Calculated properties

crystal & symmetry & system & theory & remark & result & observed \\
\hline
1T-HfSe₂ & - & neutral vacant Se site, Se-rich & r2SCAN+rVV10 & - & unrelaxed formation energy 4.33 eV; change of net moment 0.0 μB & - \\
monoclinic H4 Na2 O4 Zn1 & P2₁/c, No. 14 & (010) facet, outermost layer H, subsurface O, OH₂, Na and OH & r2SCAN & - & surface energy 0.47 J/m2 & - \\
orthorhombic B2 Co1 W2 & Immm, No. 71 & - & r2SCAN & - & volume 10.2 Å³/atom & volume = 10.26 Å³/atom (diffraction) \\
monoclinic Na2 O5 Te2 & C2/c, No. 15 & excess electron self-trapped as a small polaron & r2SCAN & - & trapping energy 0.99 eV; level below conduction band 2.68 eV; distortion energy 1.69 eV; hopping barrier 0.44 eV & - \\
tetragonal As2 Ba1 Nb1 Rh1 & I4̄m2, No. 119 & (103) facet, outermost layer Nb, subsurface As and, on the other side, outermost layer Rh, subsurface As & r2SCAN & - & mean surface energy 0.94 J/m²; mean tensile surface stress averaged over directions 0.0 N/m & - \\
tetragonal Fe1 Ga3 & P4₂/mnm, No. 136 & (100) facet, outermost layer a half layer of Ga, subsurface FeGa₂, from the bulk band edges & HSE06 & - & electron affinity 3.74 eV & - \\
cubic Ca1 F2 & Fm3̄m, No. 225 & substitutional Y on the Ca site adjacent to interstitial F & HSE06 & the host may rearrange around Y_Ca–F_i(-2); shallow levels aren't counted & lowest stable charge -2 e & - \\
orthorhombic Er2 O4 Sr1 & Pnma, No. 62 & (001) facet, outermost layer O, subsurface O and Sr & r2SCAN & - & outer atoms move out from slab middle (O) -0.20 Å & - \\
hexagonal B2 La3 Ni13 & P6/mmm, No. 191 & aluminum dissolved at low concentration & r2SCAN & it replaces Ni & heat of solution at saturation 0.09 eV; change of volume 3.5 Å³ per solute atom & - \\
orthorhombic P1 S4 Sn1 Tl1 & Pna2₁, No. 33 & (110) facet, outermost layer Tl, subsurface S, from the bulk band edges & HSE06 & - & electron affinity 3.09 eV & - \\
monoclinic Ca2 Ge3 O8 & C2/m, No. 12 & substitutional La on the Ca site, optimal growth conditions for forming the defect & r2SCAN with HSE06 band edges & - & formation energy with Fermi level in mid gap -0.20 eV & - \\
t-Te & - & substitutional Br atom & r2SCAN+rVV10 with HSE06 band edges & - & zero phonon line (hole capture at charge 0) 0.45 eV; relaxation energy (hole capture at charge 0) 0.22 eV; mean phonon energy (hole capture at charge 0) 9 meV; lower bound on the Huang Rhys factor (hole capture at charge 0) 24.7; classical barrier to nonradiative capture (hole capture at charge 0) 0.06 eV & - \\
tetragonal Ga2 Mg1 N4 Sn1 & I4̄2m, No. 121 & (001) facet, outermost layer a half layer of Ga, subsurface 2 N, from the bulk band edges & HSE06 & - & ionization potential 5.43 eV & - \\
Heusler Ru₂FeSi & - & (110) facet, outermost layer Ru₂FeSi, subsurface Ru₂FeSi & r2SCAN & - & outer atoms move out from slab middle (Ru) -0.08 Å; outer atoms move out from slab middle (Fe) 0.07 Å; outer atoms move out from slab middle (Si) -0.05 Å & - \\
triclinic WO₃ & - & (001) facet, outermost layer O, subsurface WO₂, from the bulk band edges & r2SCAN & - & electron affinity 6.17 eV & WO3 (P21/c): electron affinity = 6.4 eV \\
SrCa2Br6 & C2/m & - & r2SCAN+rVV10 & - & exfoliation energy 9.8 meV/Å²; exfoliation energy 54 meV/atom; layer ionisation energy 7.96 eV; layer electron affinity 2.35 eV & - \\